GaIn2N6Sc3 (space group P3m1)
functional: optPBE-vdW
reciprocal of the direction-averaged inverse hole effective mass: 0.689 m_e
Hill-averaged shear modulus G_H: 48.82 GPa
isotropic Young's modulus in the Voigt–Reuss–Hill (VRH) scheme: 130.4 GPa
elastic constant C11: 214.1 GPa
elastic constant C12: 109.1 GPa

α-germanium telluride
functional: DFT (LDA)
cell volume per atom: 26.1 Å^3/atom
lab value: GeTe (Fm-3m): volume = 27.16 Å³/atom (diffraction)

V3W5 (space group P4/mmm)
functional: hybrid DFT (HSE06)
E_f: -0.11 eV/atom

ClF3N4Th4 (space group Cm)
functional: DFT-PBEsol
effective mass of electrons: 0.68 m_e

Ca4HIN2 (space group R-3m)
functional: hybrid DFT (HSE06)
calculated smallest direct gap: 3.257 eV

MnO6Pd2Pt (space group Cmmm)
functional: vdW-DF2
cell volume per atom: 12.4 Å^3/atom

B2FeO6Tl (space group R-3), at the lattice parameters of InFeB2O6
functional: hybrid DFT (HSE06)
largest atomic spin magnetic moment: 4.216 Bohr magnetons

ordered Mg0.75Hg0.25S (space group Cmmm)
functional: DFT-PBEsol
E_f: -1.08 eV/atom

ordered GeS1.5Se0.5 (space group Pm)
functional: r2SCAN+rVV10
reciprocal of the direction-averaged inverse hole effective mass: 0.497 m_e

BaBiO3 (space group R3)
functional: DFT (r2SCAN)
cell volume per atom: 18.2 Å^3/atom
lab value: BaBiO3 (C2/m): volume = 16.42 Å³/atom (diffraction)

YZnAs (space group P-6m2)
functional: DFT (LDA)
E_f: -0.81 eV/atom

AuPd2 (space group C2/c)
functional: MS1
near-Fermi-level density of states (DOS, window half-width ≈ 0.2 eV): 1.649 states/eV per atom

InAl4N5 (space group R-3m)
functional: vdW-DF
remark: doubtful: it includes the strain energy of another functional's geometry
E_f: -0.97 eV/atom

AgSScSe (space group Cm), -2% equibiaxial strain in (010)
functional: DFT (r2SCAN)
cell volume per atom: 20.3 Å^3/atom

B2Ga3Sb5 (space group Imm2)
functional: DFT-PBEsol
lowest zone-center optical phonon frequency (negative if imaginary): 45.27 cm^-1

GaO6Y3 (space group Cmc21), pressurized to 12 GPa
functional: hybrid DFT (HSE06)
distance from Ga to its farthest first-shell neighbor: 1.853 Å
dilatation ΔV/V: -6.712 %

AgAuPd2Si4Sr2 (space group C222)
functional: DFT-PBEsol
lowest zone-center optical phonon frequency (negative if imaginary): 63.79 cm^-1

InSbSe2 (space group Cm)
functional: DFT (r2SCAN)
E_f: -0.30 eV/atom

ordered Hf1.5Ti0.5BiP (space group P3m1)
functional: WC
remark: doubtful: it includes the strain energy of another functional's geometry
E_f: -0.87 eV/atom

TiNH (space group F-43m)
functional: DFT (r2SCAN)
remark: doubtful: the cell's symmetry or starting geometry may have kept it from a lower structure; without LO-TO splitting
top zone-centre optical mode: 1132 cm^-1

AuGaScTi (space group P4mm)
functional: hybrid DFT (HSE06)
compression modulus: 114 GPa

Na2MnSnS4 (space group I-4), +3% biaxial strain in the (001) plane, other dimensions held
functional: DFT-PBEsol
remark: doubtful: it relaxed to a cell whose proportions differ from the given one's by over 8%
calculated energy band gap: 1.07 eV
lab value: unstrained NaSn0.5Mn0.5S2 (alloy, trigonal, R-3m): band gap = 0.7 eV

GePbSe8Sn2 (space group P2/m), [100]–[010] shear strain: +4.5%
functional: HSE03
near-Fermi-level density of states (DOS, window half-width ≈ 0.4 eV): 0.433 states/eV per atom

ZrS2 (space group R-3m), +3% biaxial strain in the (0001) plane
functional: r2SCAN+D3(BJ)
cell parameter a: 3.784 Å
c lattice constant: 17.54 Å
mass per unit volume: 3.558 g cm⁻³
mean nearest-neighbour distance: 2.587 Å
shortest S–neighbor distance in the first coordination shell: 2.587 Å
distance from S to its farthest first-shell neighbor: 2.587 Å
lab value: unstrained ZrS2 (hexagonal, P-3m1): density = 3.87 g/cm³